Simulation summary

compound	symmetry	expt.	functional	cell volume per atom [Å³/atom]
PbTe2	I4/mcm	-	LAK	36.6
bismuth oxyselenide	I4/mmm	volume 18.49 Å³/atom (diffraction)	PET-OMAD-S (machine-learned potential)	18.2
tantalum titanium carbide TaTiC	P31m	-	HSE	13.3
LaTeF	C2/m	-	GGA-PBEsol	27.7